First-principles data

| compound | system | expt. | functional | remark | result |
|---|---|---|---|---|---|
| monoclinic copper difluoride | - | ordered moment 0.75 μB (for Cu, at 1.9 K, by neutron diffraction, on a powder) | rev-vdW-DF2 | open d shells are described poorly without a U; only collinear orders in a small cell were searched | net magnetisation per formula unit 0.00 Bohr magnetons; site magnetic moment (max.) 0.60 Bohr magnetons |
| single missing O atom in a stack of amorphous SiO2 between two TaN(001) electrodes with 4.0 further O atoms per nm² | at interface 1, 2.2 Å away from the last atomic plane of the electrode, bonded to 1×Si and 1×Ta, 8.0×10¹³ cm⁻² | - | HSE | one site in one model; in the electrode's N vacancy, the O ends in a void beside the site; not checked against measurements | scavenging energy for moving this site's O to an interstitial site inside the electrode (negative = favourable) 5.33 eV; scavenging energy for moving this site's O into an existing N vacancy in the electrode (negative = favourable) 5.01 eV |